DFT results

Formula; Symmetry; Case; measured; Theory; Remark; Result
La2Be3As4; P-6m2, #187; -; -; PBEsol; doubtful: it includes the strain energy of another functional's geometry; ΔH_f -0.49 eV per atom
BiSb3S3Te3; Cm, #8; -; -; HSE06@PBE; -; theoretical smallest direct gap 0.323 eV
MgCd4Zn3O8; Pm; -; -; r²SCAN; -; "unit-cell parameter a 8.131 Å; unit-cell edge length b 3.395 Å; c-axis length 8.142 Å; β (conventional cell) 95.20 deg"
Ti; P6/mmm; (11-20) surface, 9.0 Å film; Ti (phase not stated): mean surface energy 1.69 J/m² (at melting point); MEAM (force field); -; E_surf 2.16 J/m2
4H-SnS2; -; point defect Cl_S (site 2 of 2), 6.25% Cl doping; undoped SnS2 (4-layer polytype, P63mc): band gap 2.22 eV (optical absorption); PBE+D3(BJ); -; "theoretical largest energy gap near the Fermi level 1.017 eV; theoretical ε(lowest unoccupied) − ε(highest occupied) 0.000 eV"
Al2GaIn2P5(010) surface; Cm, #8; d_slab = 4.0 Å; -; HSE06@PBE; -; ionization potential (IP) 6.13 eV
Ni2TiBe; P4/mmm, #123; -; -; PBEsol; -; "unit-cell parameter a 2.597 Å; c-axis length 6.334 Å"
SnCdSb2; R3m, #160; point defect In_Cd, site fraction 1/7; -; PBEsol; -; "unit-cell parameter a 4.639 Å; c-axis length 22.26 Å; average distance from the dopant site to its 4 nearest neighbors 2.809 Å; change in average atomic volume 0.554 %"
Sn4Ni3(001) surface; C2/m, #12; d_slab = 10.0 Å; bulk Sn4Ni3 (C2/m): band gap 0 eV (metallic, no gap); r²SCAN; -; theoretical energy band gap 0.00 eV
rhombohedral alite (Ca3SiO5); -; point defect S_O (site 1 of 9), site fraction 1/15; -; PBEsol; -; "unit-cell parameter a 7.193 Å; c-axis length 25.60 Å; mean shortest interatomic distance from the doping site 2.103 Å; change in average atomic volume 5.118 %"
Sn3SiGeC3; P3m1; -; -; LDA; -; density of states N(E) averaged over approximately E_F ± 0.4 eV 0.204 states/eV per atom
PdCo2(110) surface; I4/mmm, #139; d_slab = 5.5 Å; -; PBEsol; -; "mean nearest-neighbor separation 2.408 Å; z_max − z_min of the slab's atomic positions 3.892 Å; minimum nearest-neighbour distance 2.297 Å"